{"formula": "tetragonal CoNiP", "sg": "P4/nmm, no. 129", "case": "+3% biaxial (100) strain at constant perpendicular cell length", "xc": "SCAN", "remark": "doubtful: the average over energy may be far from the value at the Fermi level itself, and can even change the other way", "electronic DOS in a window of about ±0.2 eV centered on the Fermi energy [states/eV per atom]": 0.193}
{"formula": "rhombohedral CuAl", "sg": "R-3m, no. 166", "xc": "r2SCAN", "electronic DOS in a window of about ±0.2 eV centered on the Fermi energy [states/eV per atom]": 0.306, "average vF [10⁵ m/s]": 9.347, "relative energy E_rel (reference: Cmcm structure) [meV/atom]": 62.91}
{"formula": "monoclinic CaLa2TiP4", "sg": "P2/m, no. 10", "case": "using the CaY2TiP4 cell parameters", "xc": "PBEsol", "electronic DOS in a window of about ±0.2 eV centered on the Fermi energy [states/eV per atom]": 0.235}
{"formula": "tetragonal YPdAl5", "sg": "P4/mmm, no. 123", "xc": "PBEsol+SOC", "electronic DOS in a window of about ±0.2 eV centered on the Fermi energy [states/eV per atom]": 0.312}
{"formula": "orthorhombic Ta3Nb2Pt", "sg": "Cmmm, no. 65", "xc": "SG4", "electronic DOS in a window of about ±0.2 eV centered on the Fermi energy [states/eV per atom]": 0.772}
{"formula": "tetragonal TiW2Cu", "sg": "P4mm, no. 99", "xc": "LDA", "electronic DOS in a window of about ±0.2 eV centered on the Fermi energy [states/eV per atom]": 0.893, "average vF [10⁵ m/s]": 2.549}
{"formula": "fct CoPt", "case": "+4.5% biaxial strain parallel to (001)", "xc": "OFR2", "electronic DOS in a window of about ±0.2 eV centered on the Fermi energy [states/eV per atom]": 1.111, "average vF [10⁵ m/s]": 3.483, "spin polarisation in the vicinity of the Fermi level [%]": -68.91, "largest atomic spin magnetic moment [Bohr magnetons]": 1.980, "elastic strain energy [meV/atom]": 51.89, "⟨σ∥⟩ (tension positive) [GPa]": 12.50, "lab value": "CoPt (P4/mmm): ordered moment = 1.7 μB (for Co, on a powder)"}
{"formula": "CsCl-type CuZr", "xc": "PBEsol", "electronic DOS in a window of about ±0.2 eV centered on the Fermi energy [states/eV per atom]": 1.361, "average vF [10⁵ m/s]": 2.986, "relative energy E_rel (reference: Cm structure) [meV/atom]": 31.59}
{"formula": "tetragonal Ti4Mn3Rh", "sg": "P4/mmm, no. 123", "case": "under uniaxial strain of -4.5% in the [110] direction, other dimensions fixed", "xc": "PBEsol", "electronic DOS in a window of about ±0.2 eV centered on the Fermi energy [states/eV per atom]": 0.783, "elastic strain energy [meV/atom]": 27.64, "σ_uniaxial (tensile > 0) [GPa]": -15.51}
{"formula": "Mn4FePtCo4", "sg": "P4mm", "xc": "HSE06", "remark": "doubtful: the cell isn't fully relaxed", "electronic DOS in a window of about ±0.2 eV centered on the Fermi energy [states/eV per atom]": 0.447, "spin polarisation in the vicinity of the Fermi level [%]": -50.53, "largest atomic spin magnetic moment [Bohr magnetons]": 3.858}
{"formula": "Nb4Ru5Cu", "sg": "C2/m", "xc": "r2SCAN+rVV10", "electronic DOS in a window of about ±0.2 eV centered on the Fermi energy [states/eV per atom]": 0.488}
{"formula": "monoclinic NbSn2Se2S4", "sg": "C2/m, no. 12", "case": "+1.5% biaxial (001) strain at constant perpendicular cell length", "xc": "r2SCAN+D3(BJ)-ATM", "electronic DOS in a window of about ±0.2 eV centered on the Fermi energy [states/eV per atom]": 0.245, "elastic strain energy [meV/atom]": 3.168, "⟨σ∥⟩ (tension positive) [GPa]": 1.349}
{"formula": "Au3Ge", "sg": "Pmmn", "xc": "LDA", "electronic DOS in a window of about ±0.2 eV centered on the Fermi energy [states/eV per atom]": 0.264}
{"formula": "orthorhombic ordered InP0.2Sb0.8", "sg": "Cmmm, no. 65", "xc": "MS-PBEl", "electronic DOS in a window of about ±0.2 eV centered on the Fermi energy [states/eV per atom]": 0.488}
{"formula": "Zn6NAsBi2", "sg": "Fm-3m", "xc": "vdW-DF-C09", "electronic DOS in a window of about ±0.2 eV centered on the Fermi energy [states/eV per atom]": 0.396}
{"formula": "tetragonal SrRu2SiP", "sg": "I4mm, no. 107", "xc": "HSE06", "electronic DOS in a window of about ±0.2 eV centered on the Fermi energy [states/eV per atom]": 0.348}
{"formula": "tetragonal MnFeS2", "sg": "P-4m2, no. 115", "xc": "TM", "remark": "doubtful", "electronic DOS in a window of about ±0.2 eV centered on the Fermi energy [states/eV per atom]": 0.422, "average vF [10⁵ m/s]": 1.042, "spin polarisation in the vicinity of the Fermi level [%]": 50.99, "largest atomic spin magnetic moment [Bohr magnetons]": 2.971}
{"formula": "tetragonal TiNb2CoCu6", "sg": "P4mm, no. 99", "xc": "SCAN", "electronic DOS in a window of about ±0.2 eV centered on the Fermi energy [states/eV per atom]": 0.741}
{"formula": "rhombohedral Pr2SeH4", "sg": "R-3m, no. 166", "xc": "MGGAC", "electronic DOS in a window of about ±0.2 eV centered on the Fermi energy [states/eV per atom]": 1.330, "spin polarisation in the vicinity of the Fermi level [%]": 99.99, "largest atomic spin magnetic moment [Bohr magnetons]": 1.870}
{"formula": "tetragonal Cu3AsTe4", "sg": "I-42m, no. 121", "case": "sheared by +3% between the [110] and [001] axes", "xc": "PBEsol", "electronic DOS in a window of about ±0.2 eV centered on the Fermi energy [states/eV per atom]": 0.382, "elastic strain energy [meV/atom]": 2.086, "shearing stress [GPa]": 0.826}
{"formula": "tetragonal Mg4CuGa", "sg": "I422, no. 97", "xc": "rSCAN", "electronic DOS in a window of about ±0.2 eV centered on the Fermi energy [states/eV per atom]": 0.343}
{"formula": "Ni3Sn", "sg": "Fm-3m", "xc": "LAK", "electronic DOS in a window of about ±0.2 eV centered on the Fermi energy [states/eV per atom]": 0.685, "average vF [10⁵ m/s]": 4.786}
{"formula": "L12 PtCu3", "case": "uniaxially strained by +3% along [110]", "xc": "r2SCAN", "electronic DOS in a window of about ±0.2 eV centered on the Fermi energy [states/eV per atom]": 0.409, "elastic strain energy [meV/atom]": 4.963, "σ_uniaxial (tensile > 0) [GPa]": 4.079}
{"formula": "cubic MoPt3", "sg": "Pm-3m, no. 221", "case": "-1.5% biaxial strain parallel to (001)", "xc": "LDA", "electronic DOS in a window of about ±0.2 eV centered on the Fermi energy [states/eV per atom]": 1.496, "largest atomic spin magnetic moment [Bohr magnetons]": 0.001}
{"formula": "orthorhombic TiVMo2N2", "sg": "Amm2, no. 38", "xc": "HISS", "electronic DOS in a window of about ±0.2 eV centered on the Fermi energy [states/eV per atom]": 0.411}
{"formula": "tetragonal TaAgCu", "sg": "P4/nmm, no. 129", "xc": "TM", "electronic DOS in a window of about ±0.2 eV centered on the Fermi energy [states/eV per atom]": 0.437}
{"formula": "rhombohedral ordered Ga0.75Al0.25P0.25Sb0.75", "sg": "R3m, no. 160", "case": "-0.5% biaxial strain parallel to (0001)", "xc": "MS-B86bl", "electronic DOS in a window of about ±0.2 eV centered on the Fermi energy [states/eV per atom]": 0.034}
{"formula": "tetragonal BaZnCd6", "sg": "P4/mmm, no. 123", "xc": "PBEsol", "electronic DOS in a window of about ±0.2 eV centered on the Fermi energy [states/eV per atom]": 0.473}
{"formula": "Mn3Ni5", "sg": "Cmmm", "case": "+1% uniaxial strain along [010]", "xc": "SOGGA", "electronic DOS in a window of about ±0.2 eV centered on the Fermi energy [states/eV per atom]": 0.835, "spin polarisation in the vicinity of the Fermi level [%]": 18.00, "largest atomic spin magnetic moment [Bohr magnetons]": 3.299}
{"formula": "MnS5F", "sg": "C2", "xc": "r2SCAN+rVV10", "electronic DOS in a window of about ±0.2 eV centered on the Fermi energy [states/eV per atom]": 0.286, "spin polarisation in the vicinity of the Fermi level [%]": 29.07, "largest atomic spin magnetic moment [Bohr magnetons]": 3.938}
{"formula": "orthorhombic TaAlF5", "sg": "Immm, no. 71", "xc": "mBEEF", "remark": "doubtful: a missing or small moment may come from starting with too little spin, or none", "electronic DOS in a window of about ±0.2 eV centered on the Fermi energy [states/eV per atom]": 1.020}
{"formula": "rhombohedral TiNbMo2O6", "sg": "R3, no. 146", "xc": "r2SCAN-L", "electronic DOS in a window of about ±0.2 eV centered on the Fermi energy [states/eV per atom]": 0.235, "spin polarisation in the vicinity of the Fermi level [%]": -79.88, "largest atomic spin magnetic moment [Bohr magnetons]": 1.796}